Calculated properties

[DFT (PBEsol)] Hf2Ni2Au (space group No. 127): V/N = 15 Å³ per atom
[vdW-DF-cx] barium vanadium sulfide, (110)-oriented film, approximately 11 Å thick, with Te on the outermost S sites: vacuum work function = 4.0 eV
[DFT (r2SCAN)] CuMnBiSe3 (010) (space group No. 11), thickness t = 7.8 Å (remark: not the ground state): magnetic moment = 0.8 μB/atom
[MACE-MPA-0 (machine-learned potential)] V4AgTe8 (space group No. 216): isotropic aggregate V_P = 3.260 km s⁻¹, aggregate shear-wave velocity V_S = 1.723 km s⁻¹, θ_D from elastic constants = 192.4 K
[hybrid DFT (HSE06)] In2Ga3PAs4 (space group Cm), neutral Ga vacancy (next to 2 As and 2 P), 30-atom cell, from the pure elements (remark: doubtful: it includes the strain energy of another functional's geometry): E_form = 4.6 eV
[HSE06+D3(BJ)] WMoAs2Br2 (space group No. 156), neutral V_As defect (next to 3 Mo), 24-atom supercell, referenced to the pure elements (remark: doubtful: it includes the strain energy of another functional's geometry): E_form = 3.2 eV
[DFT (r2SCAN)] Pb5S3SeTe (100) (space group No. 44), thickness t = 6.4 Å: surface energy = 0.6 J m-2
[DFT (r2SCAN)] Mg4Pd5Bi4 (space group R3m), neutral Mg vacancy (11-fold site), 52-atom cell: mean outward displacement of first-shell atoms from the defect site = -0.013 angstrom, largest displacement of a host atom = 0.138 angstrom
[PBE0] CuSiO3 (space group Pmma) (remark: not the ground state; doubtful): theoretical largest energy gap near the Fermi level = 4.606 eV; vs observed: CuSiO3 (dehydrated dioptase, R-3): band gap 3.52 eV (powder, 300 K, UV-VIS reflectance)
[HSEsol] Mg3HfTi2N6 (010) (space group No. 12), thickness t = 4.6 Å: electron affinity = 3.5 eV
[hybrid DFT (HSE06)] TaW3S3Se5 (space group No. 8), neutral Ta_i defect, 24-atom supercell, referenced to the pure elements (remark: doubtful: it includes the strain energy of another functional's geometry): E_form = 1.6 eV
[r²SCAN+rVV10] MgC2 (space group P42/mnm), Re substituting for Mg, 1 in 16: net magnetic moment of the simulation cell (spin only) = 1 Bohr magnetons, highest spin moment of any atom = 0.531 Bohr magnetons
[hybrid DFT (HSE06)] Zr2Ti2NbN5 (space group R3m), neutral Nb-on-Ti antisite (site 2 of 2), 40-atom cell (remark: doubtful: the cells may differ in a second way, such as a distortion that only some of them made, so their differences needn't come from the stated change): density of states within about 0.4 eV of the Fermi energy = 0.309 states/eV per atom
[hybrid DFT (HSE06)] Ba2HgSbBi (space group No. 36): theoretical minimum direct band gap = 0.257 eV
[r²SCAN+D3(BJ)-ATM] Ba3W2O9 (space group No. 167), Na_Ba defect, site fraction 1/6: theoretical largest energy gap near the Fermi level = 3.328 eV, theoretical energy separation between the highest filled and lowest empty states = 0.797 eV
[hybrid DFT (HSE06)] Ca2Ir4InGe3 (space group P-4m2), As substituting for Ge (4-fold site), 6.67% As: density of states within about 0.4 eV of the Fermi energy = 0.303 states/eV per atom